- InGaSe<sub>2</sub> in P6<sub>3</sub>mc, hexagonal, freestanding sheet, 2 layers: HSE06@PBE (remark: doubtful) VBM depth below vacuum 5.77 eV
- tetragonal platinum(II) sulfide, (1 0 1) surface plane, 9.0 Å film: DFT-HSE06 theoretical E<sub>gap</sub> 1.25 eV [observed: bulk PtS (P42/mmc): optical gap 1.4 eV (at an unstated temperature, by diffuse reflectance)]
- GaB<sub>2</sub>As<sub>3</sub> in Cmc2<sub>1</sub>, orthorhombic, (1 1 0) surface plane, 5.4 Å film: DFT-PBEsol surface energy γ 0.96 J/m^2
- KInGa<sub>2</sub> in Fm-3m, cubic: DFT-PBEsol ΔH<sub>f</sub> 0.05 eV/atom
- Ga<sub>4</sub>TeSe<sub>2</sub>S in P2/m, monoclinic, freestanding sheet, 1 layer: HSE06@PBE theoretical minimum direct band gap 2.182 eV
- ZrGeO4 in Cmmm: HSE06@PBE theoretical minimum direct band gap 3.076 eV
- Pb2ZrTiO6 in Pm, neutral Ti interstitial, 30-atom cell: DFT-PBEsol (remark: doubtful: the moment doesn't fit the electron count, so bands are partly filled on this k-mesh) total spin moment per cell 1.5 μ_B, highest spin moment of any atom 0.446 μ_B
- YScGaAlN<sub>4</sub> in P2/m, monoclinic: DFT-PBE volume per atom 11.7 Å³ per atom